{"compound": "digallium trisulfide", "space_group": "R-3c", "experimental value": "Ga2S3 (Cc): volume 21.34 Å³/atom (294 K, diffraction)", "method": "PBEsol", "volume [Å³/atom]": 18.0}
{"compound": "KYIn2Cl6", "space_group": "R3", "method": "PBEsol", "volume [Å³/atom]": 32.1}
{"compound": "dipalladium silicide", "space_group": "Immm", "experimental value": "Pd2Si (P-62m): volume 13.94 Å³/atom (diffraction)", "method": "rVV10", "volume [Å³/atom]": 14.7}
{"compound": "Sn4TiS4Se6", "space_group": "P3m1", "system": "pressure: 4 GPa", "method": "CHGNet 0.3.0+D3(BJ) (machine-learned potential)", "volume [Å³/atom]": 21.1}
{"compound": "CdScSbTe", "space_group": "R3m", "method": "PET-OMat-S (machine-learned potential)", "volume [Å³/atom]": 36.3}
{"compound": "YZn3Co2", "space_group": "Cmmm", "method": "r²SCAN", "volume [Å³/atom]": 15.3}
{"compound": "chalcopyrite-ordered GaAs0.5Sb0.5", "method": "HSE06", "volume [Å³/atom]": 25.8}
{"compound": "In2Al2NP3", "space_group": "C2", "method": "vdW-DF3-opt2", "volume [Å³/atom]": 20.0}
{"compound": "TiNbCoSi2", "space_group": "I-4m2", "system": "pressure: 7.5 GPa", "method": "HSE06", "volume [Å³/atom]": 14.6}
{"compound": "Tl2AsBi", "space_group": "I-42d", "method": "PBEsol", "volume [Å³/atom]": 34.9}
{"compound": "ordered Cd0.25Hg0.75S", "space_group": "R3m", "system": "pressure: 0.5 GPa", "method": "r2SCAN+rVV10", "volume [Å³/atom]": 25.3}
{"compound": "Nb5Mo3", "space_group": "P4/mmm", "system": "(100) plane strained biaxially by +1%", "method": "r2SCAN+D3(BJ)-ATM", "volume [Å³/atom]": 17.1}